MACE-MPA-0 (machine-learned potential) gives Ba2GdSbO6 [P4/mmm] (P4/mmm configuration, 67% heteroatomic pairs) a volume of 15.8 Å³/atom. TASK predicts that wurtzite zinc sulphide ([1-100]–[11-20] shear strain: +1.2%) has a hole mass (harmonic mean over directions) of 0.504 m_e. In experiments on unstrained ZnS (P63mc), the hole mass is 1.4 m_e (along c, top).